DFT results

Calculations on monoclinic Al3In2N7Sc2 (space group Cm, monoclinic) (under uniaxial strain of -0.8% in the [010] direction) with hybrid DFT (HSE06) yield a theoretical band gap of 3.03 eV.
With MS0, we obtain for Co2PdGeSi2 (space group P4/mmm) a theoretical band gap of 0.00 eV.
Calculations on tetragonal Cu4S3 (space group I4_1/amd, tetragonal) with MS-B86bl yield a theoretical band gap of 0.00 eV.
With DD-r2SCANH, we obtain for triclinic C28H24N2O4Se4 (space group P-1, triclinic) a theoretical band gap of 2.59 eV.
Calculations on Fr2PtF6 (space group Fm-3m) with MN12-SX yield a theoretical band gap of 5.42 eV.
Calculations on triclinic C4H5N3Se (space group P-1, triclinic) (lattice parameters set to C4H5N3S values) with HSE06+D3(BJ) yield a theoretical band gap of 4.54 eV.
With hybrid DFT (HSE06), we obtain for orthorhombic FeK2Se2 (space group Ibam, orthorhombic) a theoretical band gap of 1.59 eV.
With hybrid DFT (HSE06), we obtain for tetragonal AlBa2OSr (space group P4/mmm, tetragonal) a theoretical band gap of 0.00 eV.
With DFT (r2SCAN), we obtain for hexagonal NaSbSr (space group P6_3/mmc, hexagonal) a theoretical band gap of 0.31 eV.
Calculations on triclinic Cu2SSe3SnZn (space group P1, triclinic) (under uniaxial strain of -1.5% in the [001] direction) with r2SCAN0 yield a theoretical band gap of 1.78 eV. When Cu2ZnSn(S0.25Se0.75)4 (alloy, kesterite, I-4) is measured, the optical gap is 1.1 eV (film, solar cell absorber, S/(S+Se) ratio by EDS, external quantum efficiency).
Calculations on ScIn3AlN5 (space group Imm2) (+1% biaxial strain in the (001) plane) with DSH yield a theoretical band gap of 1.78 eV.
With DFT (r2SCAN), we obtain for BaAl2S4 (space group I422) a theoretical band gap of 4.21 eV. Measurements on BaAl2S4 (cubic, Pa-3) find a band gap of 4.1 eV.
Calculations on monoclinic InS2Sc4Se (space group P2/m, monoclinic) with HSE12s yield a theoretical band gap of 0.00 eV.
Calculations on 4H hexagonal elemental silver with HSE12s yield a theoretical band gap of 0.00 eV. As measured, Ag (Fm-3m) has a band gap of 0 eV (a metal, no gap).
Calculations on orthorhombic H2SiSr3 (space group Cmcm, orthorhombic) with ωB97X yield a theoretical band gap of 4.63 eV.
With optB86b-vdW, we obtain for monoclinic ordered PdSe0.5S1.5 (space group P2_1, monoclinic) a theoretical band gap of 0.00 eV.
Calculations on Fe4ZnGaN2 (space group P-6m2) with hybrid DFT (HSE06) (remark: doubtful: the cell isn't fully relaxed) yield a theoretical band gap of 0.00 eV.
Calculations on rhombohedral Ag3Sc3Se8V (space group R-3m, rhombohedral) with DFT (r2SCAN) yield a theoretical band gap of 0.00 eV.
Calculations on orthorhombic AuIn (space group Pnma, orthorhombic) (+3.6% [100] uniaxial strain, lateral dimensions fixed) with hybrid DFT (HSE06) yield a theoretical band gap of 0.00 eV. Experiment gives unstrained AuIn (phase not stated) a band gap of 0 eV (a metal, no gap).
Calculations on monoclinic RhRu5 (space group C2/m, monoclinic) (+1.2% biaxial strain parallel to (001)) with DFT (r2SCAN) yield a theoretical band gap of 0.00 eV.
With hybrid DFT (HSE06), we obtain for monoclinic Al2GaIn3PSb5 (space group Cm, monoclinic) (lattice parameters set to In3GaAl2As5P values) a theoretical band gap of 1.25 eV.
With rev-vdW-DF2, we obtain for monoclinic ClI (space group P2_1/c, monoclinic) a theoretical band gap of 0.00 eV.
Calculations on CTe2 (space group P41212) (at 2 GPa) with DFT (LDA) yield a theoretical band gap of 0.00 eV.
Calculations on trigonal Al5As4InP2 (space group P3m1, trigonal) (pressure: 1 GPa) with DD-RSH-CAM yield a theoretical band gap of 1.36 eV.